1. AgCuAu2Sn2 (space group Cmcm): DFT (PBE) lattice constant a 13.54 Å, lattice constant b 5.940 Å, lattice constant c 5.953 Å, density 11.13 g/cm³, mean distance to the nearest neighbour 2.764 Å, mean distance from Cu to its 12 nearest neighbours 2.905 Å
2. monoclinic Te2S (space group C2), antimony on the tellurium site, substituted fraction x = 1/16: DFT (LDA) (remark: doubtful: it includes the strain energy of another functional's geometry) substitution energy -0.1 eV
3. monoclinic AlBN2 (space group Cm), neutral aluminum vacancy (5-fold site), -0.5% biaxial epitaxial strain on (001) (ordered-phase indexing), 32-atom simulation cell: rSCAN calculated widest gap near the Fermi level 1.916 eV, calculated gap between filled and empty levels 1.180 eV
4. zinc-blende TiC, (110) surface, 10.0 Å thick film: DFT (PBE) calculated smallest direct gap 0.509 eV
5. Sn2Si2CGe3 (space group R3m), Bi substituting for Ge (site 1 of 3), 1 in 12: DFT (PBEsol) lattice constant a 3.956 Å, lattice constant c 39.06 Å, mean distance from the doped site to its 4 nearest neighbours 2.703 Å, change in volume per atom 2.442 %
6. tetragonal ordered PbSe0.5Te0.5 (space group P4mm), (110) surface, 9.5 Å thick film: DFT (r2SCAN) mean distance to the nearest neighbour 2.943 Å, distance between the film's outermost nuclei 6.438 Å, shortest distance between two atoms 2.804 Å
7. Sc3AlN4 (space group R-3m), neutral Sc vacancy (site 1 of 2), 32-atom cell, from the pure elements: DFT (PBE) (remark: doubtful: it includes the strain energy of another functional's geometry) defect formation energy 9.4 eV
8. rhombohedral ordered Sc0.5Ga0.5N (space group R-3m), neutral oxygen interstitial, 28-atom supercell, referenced to the pure elements: MACE-MPA-0 (machine-learned potential) defect formation energy 0.8 eV
9. tetragonal AlZnV2 (space group P4/mmm), (110) surface, 9.1 Å thick film: DFT (PBEsol) work function 4.2 eV
10. trigonal PbSi5Ge6 (space group P3m1), arsenic on the germanium site (site 2 of 6), substituted fraction x = 1/18: DFT (PBE) substitution energy 0.5 eV
11. hexagonal WO3 (space group P6/mmm): DFT (PBE) (remark: doubtful: it includes the strain energy of another functional's geometry) energy of formation -2.1 eV per atom [measured: WO3 (P21/c): formation enthalpy = -201.45 kcal/mol (298 K, yellow form)]
12. rhombohedral MnSe (space group R-3m), neutral manganese vacancy, in the manganese-rich limit, using a cell of 28 atoms: DFT (PBEsol) defect formation energy 0.3 eV
13. trigonal AlInPAs (space group P3m1): PET-OMat-S (machine-learned potential) volume 25 Å³ per atom
14. rhombohedral ZrSrO2 (space group R3m): DFT (PBEsol) shear modulus (Hill average) 34.88 GPa, Young's modulus (Hill average) 90.63 GPa, elastic constant C11 174.2 GPa, elastic constant C12 94.43 GPa, elastic constant C13 24.31 GPa
15. La2Si3N4O3 (space group P-421m), (100) surface, 11.7 Å film: DFT (r2SCAN) electron affinity 1.9 eV
16. trigonal Ni3Cu3SeS5 (space group P3m1): DFT (r2SCAN) energy of formation -0.3 eV per atom
17. Y3ScPt4Bi4 (space group P-43m): DFT (LDA) energy of mixing from YPtBi and ScPtBi in the F-43m structure 6.089 meV/atom
18. In2SbAs (space group P-4m2), (100) surface, 20.4 Å film: PBEsol0 electron affinity 4.1 eV
19. tetragonal CuAg (space group P4/nmm), (110) surface, 5.9 Å thick film: DFT (r2SCAN) (remark: doubtful: the k-mesh, or the interpolation on it, may be too coarse) work function 4.5 eV
20. orthorhombic Si2GeN4 (space group Imma), neutral silicon vacancy (4-fold site), 28-atom host supercell: GFN1-xTB (tight binding) calculated widest gap near the Fermi level 1.930 eV, calculated gap between filled and empty levels 0.000 eV
21. Bi2Sb2Se3TeS2 (space group Pm): PBE+D3(BJ) (remark: doubtful: the gap is so narrow that the bands may be inverted) mean electron mass 0.22 electron masses
22. CuAu-type PtNi: DFT (r2SCAN) density of states within about 0.4 eV of the Fermi level 1.018 states/eV per atom, spin polarisation near the Fermi level -57.29 %, largest spin moment on one atom 0.874 μB [measured: Ni0.5Pt0.5 (alloy, Fm-3m): ordered moment = 0.28 μB (for Ni, magnetic diffuse neutron scattering)]
23. rhombohedral SnZnN2 (space group R3m), neutral nitrogen vacancy (next to 3 Sn and 1 Zn), 28-atom supercell, referenced to the pure elements: PET-OMat-S+D3(BJ) (machine-learned potential) defect formation energy 1.3 eV
24. Ga4Te5S (space group P1): PET-OMAD-S (machine-learned potential) shear modulus (Hill average) 19.31 GPa, Young's modulus (Hill average) 46.64 GPa, highest zone-centre vibration of the computed cell 286.9 cm⁻¹, energy of mixing from Ga2S3 and Ga2Te3 in the Cc structure 21.95 meV/atom, Poisson's ratio (Hill average) 0.207, longitudinal speed of sound in a polycrystal 3.114 km/s
25. trigonal YLaO3 (space group P-3m1), (11-20) surface, 7.5 Å thick film: r²SCAN+D3(BJ)-ATM electron affinity 1.1 eV
26. monoclinic BiSb3Te6 (space group Cm), ultrathin sheet, 3 layers thick: DFT (r2SCAN) (remark: doubtful) electron affinity 4.2 eV
27. Ni2GeSi (space group P21/m), (001) surface, 5.7 Å film: DFT (PBE) (remark: doubtful: it includes the strain energy of another functional's geometry) surface energy 1.5 J/m²
28. cubic Ca6AsNSb2 (space group Fm-3m): DFT (PBEsol) bulk modulus 49 GPa
29. cubic InMo6As (space group Pm-3), neutral indium vacancy, 32-atom supercell, referenced to the pure elements: PET-MAD-S 1.6 (machine-learned potential) defect formation energy 2.0 eV
30. La, (0001) thin film, t ≈ 9 Å, outermost La atoms replaced with Sc: DFT (PBE) mean distance to the nearest neighbour 3.436 Å, height between the outermost atoms 5.301 Å, distance from a replaced site to the nearest atom of the rest of the film 3.436 Å
31. orthorhombic Ni4PtMnFe2 (space group Pmm2): DFT (LDA) net moment 1.4 μB per atom
32. orthorhombic ordered W0.5Mo0.5O3 (space group Amm2), ultrathin sheet, 2 layers thick: DFT (PBE) (remark: doubtful) work function 8.7 eV